Simulation summary

At the DFT-HSE06 level, monoclinic CsRbAgBi (space group P21/m, monoclinic) shows a K0 of 14 GPa. Experimentally, unstrained Ni0.5Pt0.5 (alloy, Fm-3m) has an ordered moment of 0.28 μB (for Ni, magnetic diffuse neutron scattering). At the LDA (VWN) level, CuAu-type NiPt (under +1.5% shear between [001] and [100]) shows a density of electronic states g(E) within roughly 0.2 eV on either side of the Fermi level of 1.744 states/eV per atom, a Fermi velocity averaged over the Fermi surface of 2.886 10⁵ m/s, a spin polarization near the Fermi level of -33.50 % and a largest atomic spin magnetic moment of 0.614 μB.